Nb9NiPt17 (space group Imm2) by AM05 -> density of states within about 0.4 eV of the Fermi energy 0.580 states/eV per atom
kesterite Cu₂ZnGeS₄ (space group I4̄, no. 82) by HSE06 hybrid DFT -> calculated widest gap in the density of states around EF 1.997 eV, calculated occupied-unoccupied gap 1.997 eV; vs experimental value: band gap 2.11 eV (10 K, optical transmission)
La3YO6 (space group Cm) by GGA-PBEsol -> bulk modulus B 125 GPa
RbBS₃ (space group P2₁/c, no. 14), Ba_Rb, on 1 of 8 sublattice sites by GGA-PBEsol -> net magnetic moment of the simulation cell (spin only) 1 μ_B, maximum local spin moment 0.240 μ_B
Al₂Si₂O₇ (space group C2/m, no. 12) by HSE06 hybrid DFT -> formation energy -2.94 eV per atom; vs experimental value: Al2Si2O7 (phase not stated): formation enthalpy -767.5 kcal/mol (298 K)
Sr₂MnO₃F (space group P4/nmm, no. 129), (100) surface plane, t_film = 7.6 Å by HSE06 hybrid DFT (remark: not the ground state) -> calculated VBM–CBM gap 1.98 eV
LiTiFePt (space group F4̄3m, no. 216) by GGA-PBEsol -> net magnetic moment μ 0.16 μB per atom
SO₃ (space group P2₁/c, no. 14), H_O (site 1 of 3), on 1 of 24 sublattice sites by DFT-LDA -> net magnetic moment of the simulation cell (spin only) 1 μ_B, maximum local spin moment 0.392 μ_B